Simulation summary

## As<sub>2</sub>Ca<sub>2</sub>OSr<sub>2</sub> (space group Cmm2), +1% (100) biaxial strain
DFT-r2SCAN results
volume: 25.6 Å³ per atom

## rock salt strontium monoxide (space group Fm-3m)
rigid-ion Morse (force field) results
volume: 17.0 Å³ per atom
observed: volume 17.19 Å³/atom (298 K, diffraction)

## AlB2-type titanium diboride
DFT (LDA) results
volume: 8.2 Å³ per atom
observed: volume 8.59 Å³/atom (diffraction)

## Mg<sub>2</sub>O<sub>3</sub>Sn (space group Immm), fixed Mg<sub>2</sub>ZnO<sub>3</sub> cell
DFT-PBE results
mean distance to the nearest neighbour: 2.006 Å
mean distance from the Sn site to its 6 nearest neighbours: 2.292 Å

## Cd<sub>3</sub>Hg<sub>3</sub>S<sub>4</sub>Se<sub>2</sub> (space group Cm), uniaxially strained by +1.6% along [100], zero transverse strain
DFT-PBEsol results
mean distance to the nearest neighbour: 2.567 Å
shortest distance from Se to its first shell of neighbours: 2.633 Å
longest distance from Se to its first shell of neighbours: 2.663 Å

## BNbSi<sub>2</sub> (space group R3m)
DFT-PBEsol results
density: 4.872 g/cm³
mean distance to the nearest neighbour: 2.286 Å
lattice constant a: 3.120 Å
lattice constant c: 19.39 Å
mean distance from the Si site to its first shell of neighbours: 2.756 Å

## LiO<sub>6</sub>RbTa<sub>2</sub> (space group R32)
DFT-PBE results
computed smallest direct gap: 2.378 eV

## O<sub>4</sub>PbRu (space group Cmmm), P = 8 GPa
DFT-PBE results
lattice constant a: 6.734 Å
lattice constant b: 6.721 Å
lattice constant c: 3.264 Å
density: 8.370 g/cm³
mean distance to the nearest neighbour: 2.001 Å
shortest distance from Pb to its first shell of neighbours: 2.166 Å